Calculated properties

- MgZn3SSe3 (space group Pm): PBE0@PBE calculated bandgap 3.36 eV
- ordered Hf0.5Zr0.5Se2, two-dimensional (2D) nanosheet, uniaxial strain of +1.2% in the sheet plane, transverse to the shortest primitive vector: HSEsol calculated bandgap 1.05 eV
- t-HfO2, biaxially strained by -3.6% in the (100) plane: HSE06@PBE calculated bandgap 6.16 eV [measured: unstrained HfO2 (phase not stated): band gap = 6.0 eV]
- PbSiGe2 (space group P3m1, #156), at the lattice parameters of SnSiGe2: LAK calculated bandgap 0.00 eV
- InBN2 (space group P-62m): GW (G₀W₀@PBE) calculated bandgap 1.79 eV
- ZnTa2Ge (space group Pmmm, #47): SCAN calculated bandgap 0.00 eV
- SnZn3Te4 (space group P4/mmm), at 1 GPa: PBE calculated bandgap 0.00 eV
- MnFe3 (space group C2/m), +1.5% uniaxial strain along [001]: RPBE calculated bandgap 0.00 eV
- Mo2TaCN2 (space group Amm2, #38): PBE calculated bandgap 0.00 eV
- monoclinic Ga2O3: HSE06@PBE calculated bandgap 4.01 eV [measured: band gap = 4.8 eV (β, 298 K)]
- Mo2W5Ta (space group Pm, #6), biaxially strained by +2% in the (010) plane: PBEsol calculated bandgap 0.00 eV
- Ge3N4 (space group P31c): PBEsol calculated bandgap 2.24 eV
- ordered Hg0.2Zn0.8S0.6Se0.4 (space group Cm, #8), biaxially strained by +1% in the (0001) plane: PBEsol calculated bandgap 0.21 eV
- AlGaO3 (space group R3c, #161): r²SCAN+D4 calculated bandgap 4.67 eV [measured: AlGaO3 (alloy, R-3c): band gap = 6.45 eV (film, XPS energy-loss onset)]
- NbFeO2S2 (space group Pm, #6), pressurized to 8 GPa: PBE calculated bandgap 0.00 eV
- tetragonal TiPbO3 (space group P4mm, #99), +4.5% [110] uniaxial strain: r²SCANh calculated bandgap 2.64 eV